Computed values

crystal & space group & theory & V/N [Å³/atom] & observed \\
\hline
AgSc5S8 & F-43m & r2SCAN meta-GGA & 22.1 & - \\
orthorhombic S3 Sn1 Sr1 & Pnma & r2SCAN+rVV10 & 22.6 & - \\
orthorhombic Cd8 Cu16 Re1 S16 Sn7 Te16 & Fmm2 & r2SCAN+rVV10 & 24.8 & - \\
orthorhombic Ge3 Nb3 Sc2 & Amm2 & r2SCAN+rVV10 & 17.8 & - \\
monoclinic Dy2 N3 Zr2 & C2/m & r2SCAN meta-GGA & 15.4 & - \\
orthorhombic Ba1 Cd2 O3 & Pmmn & r2SCAN meta-GGA & 16.1 & - \\
tetragonal Ba1 Cu2 O2 & I4$_{1}$/amd & r2SCAN meta-GGA & 16.5 & volume = 16.48 Å³/atom (diffraction) \\
MgRhSn4 & I4/mcm & r2SCAN+rVV10 & 22.0 & - \\
orthorhombic K2 P2 S6 & Immm & r2SCAN meta-GGA & 26.6 & - \\
rhombohedral Ge2 I6 Pb1 & R$\bar{3}$m & r2SCAN+rVV10 & 37.6 & - \\
triclinic Mo1 Ni7 O16 & P$\bar{1}$ & r2SCAN meta-GGA & 10.6 & - \\
orthorhombic Hf1 N5 Sc4 & Immm & r2SCAN meta-GGA & 11.4 & - \\
Ca2FeReO6 & P21/c & r2SCAN meta-GGA & 11.4 & - \\
monoclinic Au3 P7 Sn1 & P2$_{1}$/m & r2SCAN+rVV10 & 19.2 & - \\
orthorhombic Rh3 Si2 Sr1 & Imma & r2SCAN meta-GGA & 16.5 & - \\
CaSb2O4 & C2/m & r2SCAN+rVV10 & 16.4 & - \\